{"compound": "ordered Sn0.375Si0.125Ge0.5", "space_group": "Cm", "system": "-1.5% [001] uniaxial strain", "method": "vdW-DF3-opt2", "calculated bandgap energy [eV]": 0.00}
{"compound": "2H-niobium(IV) selenide", "space_group": "P6_3/mmc", "system": "biaxial ε_∥ = +1.5%, (0001) plane", "method": "rVV10", "calculated bandgap energy [eV]": 0.00, "experimental value": "unstrained NbSe2 (P63/mmc): band gap 0 eV (a metal, no gap)"}
{"compound": "β-lead(IV) oxide", "space_group": "P4_2/mnm", "method": "HSE06", "calculated bandgap energy [eV]": 0.37, "experimental value": "optical gap 1.7 eV (β)"}
{"compound": "V3CN2", "space_group": "Immm", "method": "SCAN", "calculated bandgap energy [eV]": 0.00}
{"compound": "magnesium metagermanate", "space_group": "Cmcm", "system": "in the MgSiO3 lattice", "method": "WC", "calculated bandgap energy [eV]": 3.57, "experimental value": "unstrained MgGeO3 (Pbca): optical gap 5.68 eV (polycrystal, 295 K, diffuse reflectance)"}
{"compound": "InCu3O2", "space_group": "R-3m", "system": "at 10 gigapascals", "method": "BLYP", "calculated bandgap energy [eV]": 0.00}
{"compound": "NbTa4Mo", "space_group": "P3m1", "method": "HISS", "calculated bandgap energy [eV]": 0.00}
{"compound": "Au3TaTe4", "space_group": "P-43m", "method": "r²SCAN", "calculated bandgap energy [eV]": 1.34}
{"compound": "RbNaO", "space_group": "F-43m", "method": "HSE06", "calculated bandgap energy [eV]": 2.62}
{"compound": "RbMgInBr6", "space_group": "P312", "method": "HSE06", "calculated bandgap energy [eV]": 4.02}
{"compound": "ordered SrS0.75Se0.25", "space_group": "Pm-3m", "method": "r²SCAN", "calculated bandgap energy [eV]": 2.83}
{"compound": "ordered Si2.5Ge0.5C2", "space_group": "I-4", "method": "r2SCANh", "calculated bandgap energy [eV]": 1.68}